## Al1 B3 In2 N6 [P31m]
PBE0 results
calculated energy band gap: 3.93 eV

## NaAuC2N2 [R-3], +1% biaxial strain in the (0001) plane, other dimensions held
r2SCAN results
remark: doubtful
hole effective mass (harmonic mean over directions): 0.459 m₀

## Cd1 Pb1 S1 Se1 [R3m], +3% equibiaxial strain in (0001)
vdW-DF-C09 results
remark: doubtful
electron effective mass m*: 0.14 m₀

## La1 P2 Ru2 [I4/mmm]
RPBE results
calculated energy band gap: 0.00 eV
observed: band gap = 0 eV (a metal, no gap)

## Ni3Pd [Pm-3m], on the lattice of PdPt3
PBE results
density of states N(E) averaged over approximately EF ± 0.2 eV: 2.192 states/eV per atom
electron spin polarization in an energy window around EF: -85.87 %
largest local magnetic moment (spin contribution): 0.894 μB

## Cd1 O4 Zn3 [Amm2]
PBE results
ΔHf: -1.29 eV per atom

## Ag1 Cl2 Na1 [P4/mmm]
rev-vdW-DF2 results
ΔHf: -1.25 eV per atom

## hexagonal-diamond Ge
PET-MAD-S 1.6 (machine-learned potential) results
remark: without LO-TO splitting
highest Γ-point phonon frequency: 290 1/cm
observed: highest zone-centre phonon = 299 cm⁻¹ (4-layer polytype, powder, Raman)

## InB2N2Sb [Cm]
SCAN results
density of states N(E) averaged over approximately EF ± 0.4 eV: 0.125 states/eV per atom

## Sc6Co6NiAl16 [Fm-3m]
PBE results
volume per atom: 15.2 Å^3/atom

## N5 Sc3 Y2 [C2/m]
PBEsol results
volume per atom: 12.5 Å^3/atom

## Ti4NiCu3Al4 [Pm], +0.75% biaxial strain in the (001) plane
PBE results
cell parameter a: 5.012 Å
b-axis lattice constant: 8.127 Å
cell length c: 4.971 Å
crystal density: 5.139 g/cc
⟨dNN⟩: 2.559 Å
shortest Cu–neighbor distance in the first coordination shell: 2.413 Å

## RbO4I [F-43m]
MACE-MPA-0 (machine-learned potential) results
ΔHf: -0.83 eV per atom

## Al2 La1 Lu1 O6 [I-42m]
MACE-MPA-0 (machine-learned potential) results
lowest q = 0 optical phonon frequency ν_opt (minus sign if imaginary): -155.4 1/cm

## In3Al3PAs5 [P3m1]
PET-OMat-S (machine-learned potential) results
remark: without LO-TO splitting
highest Γ-point phonon frequency: 415 1/cm

## theta-Al2O3, +2.25% shear deformation between [001] and [010]
MACE-MPA-0 (machine-learned potential) results
lowest q = 0 optical phonon frequency ν_opt (minus sign if imaginary): 183.9 1/cm

## Co1 Cu3 [R-3m]
RPBE results
density of states N(E) averaged over approximately EF ± 0.2 eV: 0.623 states/eV per atom
Fermi-surface average of vF: 4.513 10⁵ m/s
electron spin polarization in an energy window around EF: -48.37 %
largest local magnetic moment (spin contribution): 1.645 μB

## PbSc2B2S7 [R32]
r2SCAN results
calculated energy band gap: 2.52 eV

## W10GeSi5 [Fmm2]
PBEsol results
cell parameter a: 4.939 Å
b-axis lattice constant: 13.60 Å
cell length c: 13.65 Å
crystal density: 14.86 g/cc
⟨dNN⟩: 2.509 Å
shortest Si–neighbor distance in the first coordination shell: 2.470 Å

## C1 Cr1 In1 N1 [P4/mmm]
SevenNet-0 (machine-learned potential) results
elastic stiffness coefficient c44: 82.94 GPa
ν_VRH: 0.350
polycrystalline longitudinal sound velocity: 6.445 km s⁻¹
transverse acoustic velocity vT in polycrystalline form: 3.093 km s⁻¹
θD from elastic constants: 455.6 K

## Al4 As2 Ga3 P5 [R3m]
PBEsol results
calculated minimum vertical band gap: 1.257 eV

## Co2 Rh1 W1 [P4/mmm]
r2SCAN results
volume per atom: 12.4 Å^3/atom

## beta-Mn2V2O7 [C2/m], +2% biaxial strain in the (100) plane
r2SCAN results
largest local magnetic moment (spin contribution): 4.377 μB
energy relative to the unstrained structure: 4.878 meV/atom
avg. in-plane stress (+ = tension): 3.256 GPa
observed: unstrained Mn2V2O7 (alpha, triclinic, P-1): ordered moment = 5.19 μB (single crystal, for Mn, 4 K, single-crystal neutron diffraction refinement)

## AlMo3 [R-3m]
PBE results
density of states N(E) averaged over approximately EF ± 0.2 eV: 0.827 states/eV per atom
Fermi-surface average of vF: 4.274 10⁵ m/s